crystal  symmetry  case  experiment  method  remark  result
Mn3Pd2Au  Cmmm  (010) surface, 12.0 Å film  -  PBEsol  -  density of states N(E) averaged over approximately EF ± 0.2 eV 0.654 states/eV per atom; electron spin polarization in an energy window around EF -67.97 %; highest spin moment of any atom 4.114 Bohr magnetons
Ga2In2SbP3  R3m  -  -  SevenNet-l3i5 (machine-learned potential)  -  highest Γ-point phonon frequency of the simulation cell 354.3 cm^-1
Co3Ir  P-6m2  -  -  PBEsol  -  a 2.582 Å; length of lattice vector c 8.046 Å
D022 VAl3  I4/mmm  (100) surface, 5.7 Å film  -  vdW-DF  -  density of states N(E) averaged over approximately EF ± 0.2 eV 0.701 states/eV per atom; electron spin polarization in an energy window around EF -17.45 %; highest spin moment of any atom 1.069 Bohr magnetons
Ni2Ge  P63/mmc  (11-20) surface, t_film = 4.0 Å  -  PBEsol  -  surface energy γ 1.63 J m-2
B4P3N  Cm  -  -  LDA  -  empirically predicted hardness HV 25.50 GPa; polycrystalline longitudinal sound velocity 11.60 km/s; vt (polycrystal) 7.323 km/s; θD from elastic constants 1117 K
B1 PbS  -  (001) surface, t_film = 8.9 Å  PbS (Fm-3m): ionisation energy 5 eV (photoemission threshold)  TPSS  -  VBM depth below vacuum 4.35 eV
Pt2GeSi  Pmn21  (100) surface, 5.4 Å film  -  PBEsol  -  density of states N(E) averaged over approximately EF ± 0.2 eV 0.438 states/eV per atom
SrHfCO  R3m  (11-20) surface, 5.2 Å film  -  MACE-MPA-0 (machine-learned potential)  -  surface energy γ 1.31 J m-2
Ti  -  thin film exposing the (10-10) face, ca. 14 Å thick, outermost titanium exchanged for tantalum  -  PBE  -  density of states N(E) averaged over approximately EF ± 0.2 eV 1.202 states/eV per atom; electron spin polarization in an energy window around EF 7.86 %; highest spin moment of any atom 0.123 Bohr magnetons
orthorhombic InS  Pnnm  (001) surface, 7.9 Å film  bulk InS (orthorhombic, Pnnm): band gap 2.11 eV (single crystal, 10 K, optical absorption)  HSE06@PBE  -  calculated Eg 1.92 eV
TaNbAl6  C2/m  neutral Al vacancy (next to 8 Al, 3 Nb and 1 Ta), 24-atom cell, from the pure elements  -  PBE  -  energy of formation 2.65 eV
corundum-type Ga2O3  -  -  Ga2O3 (β, monoclinic, C2/m): formation enthalpy -1089.1 kJ/mol  SCAN  doubtful: it includes the strain energy of another functional's geometry  ΔHf -2.09 eV per atom
NbSnS4  P3m1  Cr_Nb center, 1 out of 4  -  LDA  -  density of states N(E) averaged over approximately EF ± 0.4 eV 0.277 states/eV per atom; electron spin polarization in an energy window around EF -0.47 %; net magnetic moment of the simulation cell (spin only) 2.734 Bohr magnetons; highest spin moment of any atom 2.453 Bohr magnetons
HfCoNiSi2  I-4m2  (100) surface, 7.4 Å film  -  LDA  -  density of states N(E) averaged over approximately EF ± 0.2 eV 0.757 states/eV per atom
FeSe  P4/nmm  ultrathin sheet, 3 ML  -  r2SCAN  doubtful  density of states N(E) averaged over approximately EF ± 0.2 eV 0.709 states/eV per atom